Simulation summary

When orthorhombic aluminum tantalum oxide (AlTaO4) in Cmmm, orthorhombic (+2% biaxial strain in the (100) plane) is calculated with PET-OMAD-S (machine-learned potential), the volume is 10.7 Å³/atom. When unstrained AlTaO4 (C2/m) is measured, the volume is 11.73 Å³/atom (diffraction).